Computed values

Within r²SCAN, the (110) surface plane of ordered Hf₀.₅Zr₁.₅Au (P4mm) (slab thickness = 4.6 Å) is found to have a work function of 4.0 eV. The (100) surface plane of Ga₂Ag₂Ca (P4/nmm) (slab thickness = 6.4 Å) was studied in SevenNet-0 (machine-learned potential), where its surface energy equals 0.7 J/m². Within PBEsol, In substituting for Pd (next to 6 Pd, 1 Pt and 5 Sb) in PtPd3Sb (C2/m) (1 in 18) is found to have a substitution energy of 0.0 eV. Within SCAN+rVV10, a 2D sheet of PtS₂ (Pbca) (3 ML) is found to have an ionization energy of 5.6 eV. V₃NbO₈ (Cm) was studied in r²SCAN, where its lattice constant a equals 12.26 Å, its lattice constant b equals 3.728 Å, its lattice constant c equals 6.594 Å and its β of the conventional cell equals 106.6 °. Within SevenNet-0 (machine-learned potential), a neutral platinum-site vacancy (site 4 of 7) in Pt₁₃Fe₃ (Amm2) (32-atom simulation cell, Fe-rich chemical potentials) is found to have a formation energy of 0.5 eV. The (101̄1) surface plane of In₃Se₂ (R3̄m) (slab thickness = 10.5 Å) was studied in HSE06, where its work function equals 4.3 eV. Within PET-OMAD-S (machine-learned potential), InNbHf (I4mm) (remark: doubtful: the cell is unstable against strain in DFT) is found to have an elastic constant C11 of 132.0 GPa, an elastic constant C12 of 150.5 GPa, an elastic constant C13 of 94.02 GPa, an elastic constant C33 of 157.1 GPa and an elastic constant C44 of 78.28 GPa. Within SCAN+rVV10, vanadium on the molybdenum site (site 3 of 3) in a sheet of ordered W₀.₄Mo₀.₆S₀.₄Se₁.₆ (sublattice concentration 1/6) (remark: doubtful) is found to have a net spin moment of the cell of 0.996 μB. Within r²SCAN, magnesium on the aluminum site in AlIn₂Sb₃ (Cmc2₁) (sublattice concentration 1/4) (remark: doubtful: it includes the strain energy of another functional's geometry) is found to have a substitution energy of -0.9 eV. A neutral phosphorus-site vacancy (4-fold site) in Pt₇MgCa₂P₃ (I4̄m2) (26-site supercell) was studied in PBEsol, where its density of states within about 0.4 eV of the Fermi level equals 0.350 states/eV per atom. Within LDA, chlorine on the sulfur site (next to 4 Zn) in ordered Mg₀.₄Zn₀.₆S₀.₈Se₀.₂ (I4̄m2) (sublattice concentration 1/12) is found to have a computed widest gap near the Fermi level of 2.027 eV and a computed gap between filled and empty levels of 0.000 eV. A 2D sheet of SnHf₂S₅Se was studied in HSEsol, where its ionization energy equals 6.9 eV. Within HISS, Pt₃SnSe₈ (P3̄m1) (remark: doubtful: the average over energy may be far from the value at the Fermi level itself, and can even change the other way) is found to have a density of states within about 0.4 eV of the Fermi level of 0.052 states/eV per atom. ordered Mg₂Si₀.₇₅Ge₀.₂₅ (Pm3̄m) was studied in r²SCAN, where its transverse speed of sound in a polycrystal equals 4.728 km/s and its elastic Debye temperature equals 559.3 K. TiCo3 (I4/mmm) was studied in SevenNet-0 (machine-learned potential), where its volume equals 12 Å³ per atom. Measurements on TiCo3 (Pm-3m) find a volume of 11.38 Å³/atom (diffraction). Within r2SCAN+rVV10, cobalt on the ruthenium site in NiRu₂Mo (P4/mmm) (sublattice concentration 1/16) is found to have a substitution energy of 0.1 eV. Within r2SCAN+SOC, a neutral tin-site vacancy (site 5 of 5) in Sn₅Si₂Ge₇ (R3m) (42-site supercell) (remark: doubtful: a label or description may not fit the structure that was computed) is found to have a density of states within about 0.4 eV of the Fermi level of 0.185 states/eV per atom. The (100) surface of LaAuN (P4/nmm) (9.1 Å film) was studied in r²SCAN, where its work function equals 2.9 eV. Within HISS, potassium on the barium site in CuCaBaO₃ (P1̄) (sublattice concentration 1/6) is found to have a density of states within about 0.4 eV of the Fermi level of 0.077 states/eV per atom. Within HSE06, Sn₂Y (Fddd) is found to have a computed band gap of 0.0 eV. Within PET-OMAD-S (machine-learned potential), the (010) surface plane of SnZrCa₂S₆ (P2₁/c) (slab thickness = 7.0 Å) is found to have a surface energy of 0.6 J/m². IrRu₅Ti₆ (Immm) was studied in r²SCAN, where its volume equals 14 Å³ per atom. A neutral Pt vacancy in ScHf2Pt2 (P4/mbm) (30-atom cell) was studied in revTPSS, where its density of states within about 0.4 eV of the Fermi level equals 1.027 states/eV per atom.